Computed values

formula	symmetry	case	method	remark	result	experiment
Co2RhRb2S4	Fmmm, orthorhombic	Ir atom occupying a Co lattice site, 1 out of 8	HSE03	-	calculated widest DOS gap near the Fermi level EF 1.115 eV; calculated gap between the highest occupied and lowest unoccupied levels 1.115 eV; total spin moment ms of the cell 12 μ_B; highest spin moment of any atom 1.347 μ_B	-
HgTl2Se2	P21/c, monoclinic	neutral missing Se atom, supercell of 30 atoms	GW (G0W0 from r2SCAN)	-	calculated widest DOS gap near the Fermi level EF 1.453 eV; calculated gap between the highest occupied and lowest unoccupied levels 1.453 eV	-
Mg3CdS2Se2	Cmm2	neutral Se-on-S antisite, 32-atom cell	DFT (LDA)	-	calculated widest DOS gap near the Fermi level EF 2.201 eV; calculated gap between the highest occupied and lowest unoccupied levels 2.201 eV	-
HfPbTl2Se4	C2/c, monoclinic	neutral missing Pb atom, supercell of 32 atoms	hybrid DFT (HSE06)	-	calculated widest DOS gap near the Fermi level EF 1.071 eV; calculated gap between the highest occupied and lowest unoccupied levels 0.000 eV	-
ordered GeS0.25Se0.75	P21, monoclinic	-	r2SCAN+rVV10	-	calculated widest DOS gap near the Fermi level EF 1.117 eV; calculated gap between the highest occupied and lowest unoccupied levels 1.117 eV	GeS0.25Se0.75 (alloy, Pnma): band gap = 1.27 eV (nanostructure, diffuse reflectance)
SnS2	I41/amd	Lu substituting for Sn, 1 in 8	hybrid DFT (HSE06)	-	calculated widest DOS gap near the Fermi level EF 1.660 eV; calculated gap between the highest occupied and lowest unoccupied levels 0.000 eV	undoped SnS2 (berndtite, P-3m1): band gap = 2.1 eV
SiO2	P6322, hexagonal	Cr atom occupying a Si lattice site, 1 out of 12	DD-RSH-CAM	-	calculated widest DOS gap near the Fermi level EF 9.308 eV; calculated gap between the highest occupied and lowest unoccupied levels 9.308 eV; total spin moment ms of the cell 2 μ_B; highest spin moment of any atom 1.705 μ_B	undoped SiO2 (hexagonal, P3121): band gap = 8.9 eV (direct)
TaGdO4	P2/c, monoclinic	Co atom occupying a Ta lattice site, 1 out of 4	DFT (r2SCAN)	-	calculated widest DOS gap near the Fermi level EF 1.319 eV; calculated gap between the highest occupied and lowest unoccupied levels 0.504 eV	-
Cu2YLaO2Te2	P4mm, tetragonal	neutral antisite Cu on the Y sublattice, supercell of 32 atoms	PBE0	doubtful: the moment doesn't fit the electron count, so bands are partly filled on this k-mesh	calculated widest DOS gap near the Fermi level EF 1.981 eV; calculated gap between the highest occupied and lowest unoccupied levels 0.000 eV; total spin moment ms of the cell 1 μ_B; highest spin moment of any atom 0.100 μ_B	-
KCN	Pmmn	S substituting for N, 1 in 8	revM06	doubtful	calculated widest DOS gap near the Fermi level EF 3.371 eV	-
Ga2S2Te	I41md	-	DD-RSH-CAM	-	calculated widest DOS gap near the Fermi level EF 3.588 eV; calculated gap between the highest occupied and lowest unoccupied levels 3.588 eV	-
ordered Mg0.5Zn0.5O	C222, orthorhombic	neutral missing Mg atom (site 2 of 2), supercell of 24 atoms	DD-r2SCANH	doubtful	calculated widest DOS gap near the Fermi level EF 2.616 eV	Mg0.5Zn0.5O (alloy, P63mc): band gap = 4.5 eV (film)
Fr3TeSe	P-6, hexagonal	-	hybrid DFT (HSE06)	-	calculated widest DOS gap near the Fermi level EF 1.936 eV; calculated gap between the highest occupied and lowest unoccupied levels 1.936 eV	-
delafossite GaCuO2	R-3m, rhombohedral	-	MS1	-	calculated widest DOS gap near the Fermi level EF 1.063 eV; calculated gap between the highest occupied and lowest unoccupied levels 1.063 eV	band gap = 2.55 eV (powder, optical absorption)
SnSr2S3Se	Ama2, orthorhombic	-	DFT-PBEsol	-	calculated widest DOS gap near the Fermi level EF 2.097 eV; calculated gap between the highest occupied and lowest unoccupied levels 2.097 eV	-
ordered Mg0.75Zn0.25O	C2/c, monoclinic	-	DFT-PBEsol	-	calculated widest DOS gap near the Fermi level EF 3.224 eV; calculated gap between the highest occupied and lowest unoccupied levels 3.224 eV	-
β-Mg2SiO4	-	Cd atom occupying a Si lattice site, 1 out of 8	hybrid DFT (HSE06)	-	calculated widest DOS gap near the Fermi level EF 3.473 eV; calculated gap between the highest occupied and lowest unoccupied levels 2.036 eV; total spin moment ms of the cell 2 μ_B; highest spin moment of any atom 0.489 μ_B	undoped Mg2SiO4 (forsterite, Pnma): band gap = 8.8 eV
β-AlAgO2	-	Ga atom occupying an Al lattice site, 1 out of 8	r2SCAN0	-	calculated widest DOS gap near the Fermi level EF 3.400 eV; calculated gap between the highest occupied and lowest unoccupied levels 3.400 eV	undoped AlAgO2 (orthorhombic β, Pna21): band gap = 2.95 eV
MnLiCs2O4	Cmc21, orthorhombic	-	hybrid DFT (HSE06)	-	calculated widest DOS gap near the Fermi level EF 3.690 eV; calculated gap between the highest occupied and lowest unoccupied levels 3.690 eV; highest spin moment of any atom 1.634 μ_B	-
GaBP2	P-4m2	Bi substituting for P, 1 in 16	hybrid DFT (HSE06)	-	calculated widest DOS gap near the Fermi level EF 0.833 eV; calculated gap between the highest occupied and lowest unoccupied levels 0.833 eV	-
Pb6Se5Te	P-3m1, trigonal	Bi atom occupying a Pb lattice site (site 1 of 3), 1 out of 18	hybrid DFT (HSE06)	-	calculated widest DOS gap near the Fermi level EF 0.693 eV; calculated gap between the highest occupied and lowest unoccupied levels 0.000 eV	-
spinel GeCu2O4	-	Mn atom occupying a Cu lattice site, 1 out of 8	TPSSh	not the ground state	calculated widest DOS gap near the Fermi level EF 1.201 eV; calculated gap between the highest occupied and lowest unoccupied levels 0.000 eV; total spin moment ms of the cell 10 μ_B; highest spin moment of any atom 3.684 μ_B	-
GeS2	Fdd2	V substituting for Ge (site 1 of 2), 1 in 12	hybrid DFT (HSE06)	-	calculated widest DOS gap near the Fermi level EF 2.164 eV; calculated gap between the highest occupied and lowest unoccupied levels 2.164 eV; total spin moment ms of the cell 1 μ_B; highest spin moment of any atom 0.998 μ_B	undoped GeS2 (amorphous, glass): optical gap = 3.2 eV (approximate)
HgGeF6	R-3, rhombohedral	neutral missing F atom, supercell of 32 atoms	DFT-PBEsol	-	calculated widest DOS gap near the Fermi level EF 2.109 eV; calculated gap between the highest occupied and lowest unoccupied levels 0.000 eV	-
ZnSnO3	Pnc2	neutral O vacancy (site 2 of 4), 40-atom cell	DD-r2SCANH	-	calculated widest DOS gap near the Fermi level EF 3.274 eV; calculated gap between the highest occupied and lowest unoccupied levels 3.274 eV	ZnSnO3 (phase not stated): band gap = 3.5 eV (1e+20 carriers per cm³)
zinc-blende GaP	F-43m, cubic	Se atom occupying a Ga lattice site, 1 out of 16	r2SCAN+D3(BJ)	-	calculated widest DOS gap near the Fermi level EF 0.462 eV; calculated gap between the highest occupied and lowest unoccupied levels 0.384 eV	undoped GaP (zincblende, F-43m): band gap = 2.3 eV (300 K)
K3AlO3	C2/m	neutral O vacancy (3-fold site), 28-atom cell	PBEsol+D3	-	calculated widest DOS gap near the Fermi level EF 1.742 eV; calculated gap between the highest occupied and lowest unoccupied levels 1.742 eV	-
BiTl2ScS4	P2/m, monoclinic	Ge atom occupying a Bi lattice site, 1 out of 4	mBEEF	-	calculated widest DOS gap near the Fermi level EF 0.643 eV; calculated gap between the highest occupied and lowest unoccupied levels 0.000 eV	-
InCu2ScO4	C2/m, monoclinic	-	hybrid DFT (HSE06)	-	calculated widest DOS gap near the Fermi level EF 2.531 eV; calculated gap between the highest occupied and lowest unoccupied levels 2.531 eV	-
BiTe2	C2/m, monoclinic	neutral missing Bi atom (site 1 of 2), supercell of 36 atoms	HSE06+D3(BJ)	-	calculated widest DOS gap near the Fermi level EF 0.723 eV; calculated gap between the highest occupied and lowest unoccupied levels 0.000 eV	-
2H-NiBaO3	-	Mo atom occupying a Ni lattice site, 1 out of 6	r2SCAN+rVV10	-	calculated widest DOS gap near the Fermi level EF 0.960 eV; calculated gap between the highest occupied and lowest unoccupied levels 0.960 eV	-
scheelite-type WBaO4	I41/a, tetragonal	Ru atom occupying a W lattice site, Ru doping level: 10%	hybrid DFT (HSE06)	-	calculated widest DOS gap near the Fermi level EF 2.678 eV; calculated gap between the highest occupied and lowest unoccupied levels 2.678 eV; total spin moment ms of the cell 2 μ_B; highest spin moment of any atom 0.950 μ_B	-